When MgBi₂O₆ [C2/m] is calculated with HSE06, the conduction-band effective mass is 0.27 mₑ.
When CuAu-type CuInS₂ is calculated with rSCAN, the conduction-band effective mass is 0.07 mₑ. In experiments on CuInS2 (I-42d), the electron mass is 0.16 m_e.
We ran vdW-DF3-opt2 on NaBaBi [P4/nmm] and found that its conduction-band effective mass is 0.07 mₑ.
When CsRbLi₂HfSe₄ [P2] is calculated with PBEsol, the conduction-band effective mass is 0.95 mₑ.
When SrAg₂S₂ [I4/mmm] is calculated with r2SCAN, the conduction-band effective mass is 0.19 mₑ.
When Bi₆WO₁₂ [R3̄] is calculated with r2SCAN, the conduction-band effective mass is 0.86 mₑ.
We ran PBEsol on InGa₂Al₃P₆ [P3m1] (remark: doubtful) and found that its conduction-band effective mass is 0.16 mₑ.
We ran r2SCAN on NbIrSn [F-43m] and found that its conduction-band effective mass is 0.25 mₑ.
When B₅PAsSb₃ [R3m] is calculated with r2SCAN+rVV10, the conduction-band effective mass is 0.31 mₑ.
We ran r2SCAN on Li2Ga2Se3S [C2] and found that its conduction-band effective mass is 0.30 mₑ.
We ran PBEsol on Rb₂NbSeBr₃Cl₂ [Fmm2] (remark: doubtful) and found that its conduction-band effective mass is 1.48 mₑ.
We ran LDA on CaSiF6 [Fm-3m] and found that its conduction-band effective mass is 0.63 mₑ.
When BAl₃P₃As [Pm] is calculated with LDA (remark: doubtful), the conduction-band effective mass is 0.32 mₑ.
We ran PBEsol on ordered Zn₀.₄Cd₀.₆S₀.₆Se₀.₄ [R3m] and found that its conduction-band effective mass is 0.09 mₑ.
We ran PBEsol on KNbS2 [P-6m2] and found that its conduction-band effective mass is 0.86 mₑ.
When CaMg₂SeS₂ [Immm] is calculated with r2SCAN (remark: doubtful), the conduction-band effective mass is 0.46 mₑ.